YCd₂ [No. 191] | DFT-PBEsol | unit-cell edge length a: 4.848 Å | c-axis lattice parameter: 3.448 Å | ρ_calc: 7.423 g/cm^3 | average nearest-neighbor distance: 2.962 Å
TiPtAl [No. 194] | DFT-r2SCAN | unit-cell edge length a: 4.407 Å | c-axis lattice parameter: 5.441 Å | ρ_calc: 9.796 g/cm^3 | average nearest-neighbor distance: 2.603 Å | minimum distance from Al to its nearest neighbors: 2.544 Å | largest Al–ligand distance in the first coordination shell: 2.885 Å [lab value: a = 4.393, c = 5.484 Å (single crystal, single-crystal X-ray diffraction)]
Mg₂CdZnTe₄ [No. 8], -1.5% uniaxial strain along [010] | DFT-r2SCAN | unit-cell edge length a: 16.84 Å | b-axis length: 4.452 Å | c-axis lattice parameter: 7.880 Å | ρ_calc: 4.686 g/cm^3 | average nearest-neighbor distance: 2.727 Å | minimum distance from Te to its nearest neighbors: 2.671 Å
BAlAs₂ [No. 25], +1.5% biaxial strain in the (001) plane | DFT-HSE06 | unit-cell edge length a: 3.715 Å | b-axis length: 11.53 Å | c-axis lattice parameter: 5.103 Å | ρ_calc: 4.277 g/cm^3 | average nearest-neighbor distance: 2.201 Å | minimum distance from As to its nearest neighbors: 2.103 Å